Calculated properties

crystal	symmetry	system	method	remark	result	expt.
Ti$_{3}$Pt$_{2}$NiSi$_{3}$	Imm2	(100) facet, film thickness 8.1 Å	HSE06	-	calculated band gap 0.25 eV	-
Y$_{4}$Ag$_{2}$ZnAl	R-3m	(10-10) facet, film thickness 7.3 Å	BEEF-vdW	doubtful: it includes the strain energy of another functional's geometry	surface energy 1.21 J/m2	-
MgCd3Se2Te2	Cm	-	HSE06	-	calculated band gap 1.70 eV	-
BeHgZnTe$_{3}$	Imm2	-	r2SCAN	-	volume 28.6 Å³/atom	-
SnZnHg$_{2}$S$_{4}$	P-42m	-	PET-OMat-S (machine-learned potential)	doubtful: the cell and its end members may not have kept one structure	energy of mixing from SnHg3S4 and SnZn3S4 in the P-43m structure -2.363 meV/atom	-
Hf3Ti2S4Se6	-	neutral Hf-on-Ti antisite (next to 4 S and 2 Se) in a sheet, 30-atom cell, from the pure elements	PBEsol	-	formation energy -0.71 eV	-
MgLaCu$_{2}$Al	I-4m2	-	HSEsol	-	calculated band gap 0.00 eV	-
In5Ga3Te2Se6	P1	Bi substituting for Se (site 3 of 6), 1 in 12	optB88-vdW	doubtful	net spin moment of the cell 0.334 μB; largest spin moment on one atom 0.116 μB	-
Ba2Sr2P2O	I4/mmm	(100) surface, 4.8 Å film	LDA	-	ionization energy 2.56 eV	-
Nb$_{6}$C$_{3}$N	R3	-	LDA	-	density of states within about 0.4 eV of the Fermi level 0.449 states/eV per atom	-
In$_{2}$Ga$_{3}$As$_{3}$Sb$_{2}$	Cm	neutral Ga-on-In antisite, supercell size: 30 atoms, reference: pure elements	r2SCAN	-	formation energy -0.09 eV	-
Y$_{3}$ScO$_{6}$	R-3	vanadium on the Sc site (site 1 of 2), 1/4 substitution	PBEsol	doubtful	calculated widest gap near the Fermi level 3.008 eV	-
ZrAgZn$_{2}$	P4/mmm	Na on the Zr site, 1/8 substitution	PBEsol	doubtful: the average over energy may be far from the value at the Fermi level itself, and can even change the other way	density of states within about 0.4 eV of the Fermi level 0.519 states/eV per atom	-
Al$_{7}$P$_{2}$As$_{3}$Sb$_{2}$	R3m	neutral Al interstitial, 56-site supercell	r2SCAN	-	calculated gap between filled and empty levels 0.000 eV	-
PbSb2O6-type CaSb$_{2}$O$_{6}$	P-31m	-	LDA	-	volume 13.2 Å³/atom	volume 13.27 Å³/atom (294 K, diffraction)
ScCoCuSn	F-43m	neutral Co-on-Cu antisite, 32-site supercell	HSE06	-	spin polarisation near the Fermi level -28.03 %; net spin moment of the cell 14.74 μB; largest spin moment on one atom 1.885 μB	-
Cs$_{3}$RbAg$_{2}$Bi$_{2}$	Pm	neutral Ar interstitial, 32-site supercell	r2SCAN	-	largest shift of a host atom 1.208 Å	-
Sc$_{2}$Bi$_{2}$Sb$_{2}$Te$_{9}$	-	neutral Sb-on-Sc antisite (site 1 of 2) in a sheet, 30-site supercell	LDA	doubtful	ionization energy 5.46 eV	-
Ni$_{2}$AgIn	P-3m1	-	PET-OMat-S (machine-learned potential)	-	formation energy 0.05 eV/atom	-
Y$_{4}$Ir$_{7}$Ge$_{6}$	Im-3m	-	PET-OMat-S (machine-learned potential)	-	bulk modulus 152 GPa	-
Sr$_{3}$CaRu$_{2}$O$_{9}$	P2$_{1}$/c	Ba on the Sr site (site 3 of 3), 1/12 substitution	r2SCAN	not the ground state	substitution energy 0.10 eV	-
Pd$_{6}$In$_{5}$Sn$_{3}$	Cm	-	PBEsol	-	density of states within about 0.4 eV of the Fermi level 0.379 states/eV per atom; energy of mixing from Pd3In4 and Pd3Sn4 in the C2/m structure -13.44 meV/atom	-
B-V2O5	C2/c	Re substituting for V, 1 in 8	r2SCAN	-	lattice constant a 12.01 Å; lattice constant c 5.308 Å; change in volume per atom 1.721 %	-
Zr$_{2}$Sn$_{3}$Se$_{10}$	C2/m	neutral missing Sn atom (site 2 of 2), 30-site supercell	r2SCAN+D3(BJ)	doubtful: the cell, or its vacuum, may be too small for this result	mean outward shift of the defect site's first shell of neighbours -0.102 Å; largest shift of a host atom 1.662 Å	-